Compound	Space group	System	experiment	Functional	Remark	Result
ordered HfS1.5Se0.5	-	2D sheet	-	DFT-LDA	-	electron affinity 5.39 eV
TiPt3Li2	Cmmm	-	-	rev-vdW-DF2	-	average DOS within approximately ±0.2 eV of the Fermi level 0.327 states/eV per atom
C22H14N2	P21/c	at 2 GPa	-	r2SCAN+rVV10	-	orientationally averaged effective hole mass (harmonic average) 1.947 m_0
Fe2Ca3O5I2	#139	-	-	WC	-	average DOS within approximately ±0.4 eV of the Fermi level 0.323 states/eV per atom; spin polarization near the Fermi level -23.37 %; maximum atom-resolved spin moment 3.428 μ_B
C34H28N4	#12	at 1.5 GPa	-	HSE06+D3(BJ)	-	calculated band gap E_g 1.65 eV
MgWO4	I41/a	-	MgWO4 (wolframite, P2/c): highest zone-centre phonon = 916.8 cm⁻¹ (single crystal, Raman scattering)	DFT (PBEsol)	without LO-TO splitting	highest phonon wavenumber at q = 0 (without LO–TO splitting) 880 1/cm
BiSnSe3	#148	-1.6% biaxial strain in the (0001) plane	-	HSE06+D3	-	strain perpendicular to the (0001) plane 1.524 %
ordered MgTiIrIn0.5Al0.5	#115	-1% biaxial strain in the (001) plane	-	hybrid DFT (HSE06)	-	average volume per atom 15.5 Å³/atom
WLi6O6	#148	on the lattice of Li6UO6	-	B1WC	-	calculated smallest direct gap 4.937 eV
Co2B	#140	-	volume = 8.85 Å³/atom (diffraction)	hybrid DFT (HSE06)	-	average volume per atom 8.7 Å³/atom
scheelite SrWO4	I41/a	+3% uniaxial strain along [110], other dimensions held	-	DFT (PBEsol)	doubtful	orientationally averaged effective hole mass (harmonic average) 2.432 m_0
CoW6Ta	#123	-	-	optB88-vdW+SOC	-	average DOS within approximately ±0.2 eV of the Fermi level 0.733 states/eV per atom; maximum atom-resolved spin moment 1.232 μ_B; maximum absolute local orbital moment 0.142 μ_B
YCu4Ga	Cmmm	-	-	hybrid DFT (HSE06)	doubtful: it includes the strain energy of another functional's geometry	E_form -0.31 eV/atom
GaCoRuTa	#216	+1% biaxial strain in the (111) plane	-	DFT (PBEsol)	-	orbital moment of the most magnetic element 0.038 μ_B; ΔE vs. the undeformed cell 3.340 meV atom⁻¹; half-trace of the in-plane stress tensor (compression negative) 4.087 GPa
HgPb3Se2Te2	#38	-	-	DFT (PBEsol)	-	median of the optical transition energies 2.105 eV
Au5Ca	#191	-	-	PET-OMat-S (machine-learned potential)	-	bulk modulus B 93 GPa